Calculated properties

Crystal & Space group & System & experimental value & Functional & Remark & Result \\
\hline
TiO$_{2}$ & Fd-3m & - & TiO2 (P42/mnm): volume = 10.40 Å³/atom (diffraction) & PBE & - & volume 24.7 A^3/atom \\
MnAu$_{2}$ & I4/mmm & +2.4% (001) biaxial strain & - & vdW-DF-cx & - & volume 16.5 A^3/atom \\
YScAlN$_{3}$ & C2/m & at p = 1.5 GPa & - & PBEsol & doubtful: the gap is so narrow that the bands may be inverted & average electron effective mass 0.27 m0 \\
cubic perovskite PbSnO$_{3}$ & - & - & - & optB88-vdW & doubtful & orientationally averaged effective hole mass (harmonic average) 1.587 m0 \\
Na$_{2}$CuNbO$_{4}$ & P-6m2 & - & - & LAK & doubtful: it includes the strain energy of another functional's geometry & formation energy from the elements -1.91 eV per atom \\
RhCo$_{6}$Ni$_{5}$ & P3m1 & - & - & MACE-MPA-0 (machine-learned potential) & - & volume 11.3 A^3/atom \\
ordered In$_{0.5}$Ga$_{0.5}$P & P3m1 & -4.5% (0001) biaxial strain & - & GFN1-xTB (tight binding) & - & volume 22.6 A^3/atom \\
GaB$_{5}$N$_{5}$Sb & P3m1 & - & - & MACE-MPA-0 (machine-learned potential) & doubtful: it includes the strain energy of another functional's geometry & formation energy from the elements -0.18 eV per atom \\